First-principles data

Calculations on GdNbO4 (C2/c) (-1% uniaxial strain along [010]) with PBE0 (remark: doubtful: the k-points may have missed a band edge, or a crossing of bands) yield a computed energy gap of 5.91 eV. In experiments on unstrained GdNbO4 (monoclinic fergusonite, C2/c), the band gap is 4.93 eV (powder, UV-vis diffuse reflectance).
With SevenNet-l3i5 (machine-learned potential), we obtain for Co₂BC (P-6m2) a second-order elastic constant C44 of 170.6 GPa, a ν (Hill average) of 0.376, an aggregate compressional wave velocity V_P of 9.055 km s⁻¹, a transverse acoustic velocity v_T in polycrystalline form of 4.035 km s⁻¹ and an elastic Debye temperature θ_D of 676.3 K.
Calculations on molybdenum diphosphide (Cmc2₁) (under biaxial strain of +0.8% in the (001) plane) with r²SCAN yield a longest Mo bond length in the first coordination shell of 2.527 Å and an out-of-plane strain ε_⊥ for the (001) orientation of -0.524 %.
With PBEsol, we obtain for Cd3ZnTe4 (C2/m) a computed energy gap of 0.00 eV.
Calculations on barium zincate (P4/nmm) with LDA yield a formation enthalpy of -2.45 eV atom⁻¹.
Calculations on K3Ag3SbAs (R3m) with PBEsol yield a median optical transition energy of 2.757 eV.
With HSE06, we obtain for Ti₈AgPdZn₂ (I4/mmm) ([001] axis strained uniaxially by -0.5%) a computed energy gap of 0.00 eV.
With r²SCAN, we obtain for yttrium disulfide (C2/m) an average volume per atom of 23.0 Å^3/atom.